Calculated properties

Ba2SnO3 [P-3m1] was studied in DFT-r2SCAN, where its formation energy per atom equals -2.38 eV per atom.

LiSm2YTe5 [C2/m] was studied in DFT-r2SCAN, where its formation energy per atom equals -1.62 eV per atom.

SrLaMo [I4/mmm] was studied in DFT-r2SCAN, where its formation energy per atom equals 0.10 eV per atom.

Within DFT-r2SCAN, NiGe6 [R-3m] is found to have a magnetic moment per atom of 0.00 μB/atom.

Within DFT-r2SCAN, Cu2In2O5 [Pna21] is found to have a mass density of 6.76 g/cm^3, a decomposition energy (negative if stable) of 25 meV atom⁻¹ and a cohesive energy of the solid of 4.32 eV per atom.

Within DFT-r2SCAN, Li2BiO2(IO3) [Pnnm] is found to have a magnetic moment per atom of 0.00 μB/atom.

Within r2SCAN+U, Cu4FeTiO6 [C2/m] is found to have a formation energy per atom of -1.51 eV per atom.

LiTmTa5 [P4mm] was studied in DFT-r2SCAN, where its formation energy per atom equals 0.13 eV per atom.

Within DFT-r2SCAN, Mg5Rh6Sb [Immm] is found to have an incompressibility of 140 GPa.

Within DFT-r2SCAN, NbTcCo [Imma] is found to have a magnetic moment per atom of 0.00 μB/atom.

Within DFT-r2SCAN, Al5N4 [P63mc] is found to have a volume of 11.2 Å³ per atom.

Within r2SCAN+rVV10, ScTeI7 [R-3] is found to have a decomposition energy (negative if stable) of 24 meV atom⁻¹ and a cohesive energy of the solid of 2.56 eV per atom.

Within r2SCAN+rVV10, InAlSe2S [Cmc21] is found to have a formation energy per atom of -0.89 eV per atom.

YMn3O5 [P63/mmc] was studied in DFT-r2SCAN, where its maximum local magnetic moment equals 3.93 Bohr magnetons and its J_s equals 0.00 T.

BaVSe4 [P31c] was studied in DFT-r2SCAN (remark: the magnetic order is undecided), where its maximum local magnetic moment equals 1.29 Bohr magnetons and its J_s equals 0.02 T.

Experimentally, HfSn (P213) has a volume of 21.88 Å³/atom (diffraction). HfSn [P213] was studied in DFT-PBEsol, where its volume equals 21.9 Å³ per atom.

BaY2SnSe6 [P21/m] was studied in DFT-r2SCAN, where its magnetic moment per atom equals 0.00 μB/atom.

Within r2SCAN+U, the (100) face of NaFeGa4O8 [P2/m] (remark: may be polar) is found to have a surface formation energy of 1.30 J m⁻².

Zn3MoO5 [P3] was studied in DFT-r2SCAN, where its formation energy per atom equals -1.75 eV per atom.

Mg3VO4 [I4132] was studied in r2SCAN+U, where its mass density equals 4.11 g/cm^3 and its decomposition energy (negative if stable) equals 0 meV atom⁻¹.

Within DFT-r2SCAN, the (110) face of Ti4N [Cmmm] is found to have a surface formation energy of 2.19 J m⁻².

Measurements on V2O5 (Pmmn) find a smallest direct gap of 2.3 eV (powder, diffuse reflectance). Within r2SCAN+rVV10, V2O5 [Fdd2] is found to have a calculated E_g (direct) of 2.93 eV.

NdNi2SbO6 [P-1] was studied in r2SCAN+U+rVV10 (remark: 4f moments left out), where its magnetic moment per atom equals 0.00 μB/atom.

Within DFT-r2SCAN, CaCoCrVSe6 [C2] is found to have a volume of 22.9 Å³ per atom.